DFT results

Bi2RuTiO6 (space group #123) by SevenNet-l3i5 (machine-learned potential) -> volume per atom 12.5 Å³/atom
PtAgCu3 (space group #160) by PBE -> volume per atom 14.0 Å³/atom
MgZnO2 (space group #160) by PBE -> volume per atom 12.3 Å³/atom
CsCl-type RuSi (space group #221), P = 3 GPa by PET-MAD-S 1.6 (machine-learned potential) -> volume per atom 12.2 Å³/atom
natalyite (NaVSi2O6) by PBE+U -> volume per atom 11.2 Å³/atom [expt.: volume = 10.67 Å³/atom (diffraction)]
Mn3Co3Ni2 (space group #99) by MEAM (force field) -> volume per atom 11.5 Å³/atom
Al2NP (space group R3m) by PBEsol -> volume per atom 15.0 Å³/atom
MgCu2TiO4 (space group #12), (100) in-plane biaxial strain of +1% by PBE -> volume per atom 11.9 Å³/atom